DFT results

Task: estimate the mBEEF result for FrAlTe2 in P63/mmc.
Answer: conduction-band effective mass 0.34 m₀

Task: estimate the evGW0@r²SCAN result for zinc-blende BeSe in F-43m (+1.2% biaxial strain in the (111) plane).
Answer: computed band gap 4.08 eV
Experimentally, unstrained BeSe (F-43m) has a band gap of 4.0 eV.

Q: What does B3LYP give for CN in Pnnm (+0.5% uniaxial deformation along [010])?
A: The computed band gap is 5.75 eV.

Task: estimate the HSE06 result for Ti2Zn in P63/mmc (remark: doubtful: a missing or small moment may come from starting with too little spin, or none).
Answer: atomic volume 16.1 A^3/atom

Task: estimate the r²SCAN+rVV10 result for BaBi2Se4 in R-3m.
Answer: crystal density 6.705 g/cm3, mean NN distance 2.996 Å, lattice parameter a 4.286 Å, unit-cell parameter c 40.68 Å and mean distance between the Se site and its first-shell neighbors 3.070 Å

Q: What does N12 give for RuAl2 in I4/mmm (+1.5% uniaxial strain along [001]) (remark: without LO-TO splitting)?
A: The highest optical phonon frequency at Γ is 438 cm⁻¹.

Task: estimate the TM result for CaZrO3 in R-3c.
Answer: atomic volume 13.2 A^3/atom
As measured, CaZrO3 (Pm-3m) has a volume of 12.99 Å³/atom (diffraction).

Task: estimate the SevenNet-l3i5 (machine-learned potential) result for CdGeTeO6 in P312.
Answer: atomic volume 12.6 A^3/atom

Task: estimate the r²SCAN result for ZrZnSi in P-6m2.
Answer: ΔHf -0.59 eV/atom

Q: What does GW (G0W0@HSE06) give for Rb2AgRhH6 in P-3m1?
A: The computed band gap is 4.60 eV.

Q: What does SCAN give for HgInAlTe4 in I-4 (remark: doubtful: it includes the strain energy of another functional's geometry)?
A: The ΔHf is -0.40 eV/atom.

Task: estimate the LDA result for ordered PbGe1.5Si1.5 in Pm.
Answer: atomic volume 25.2 A^3/atom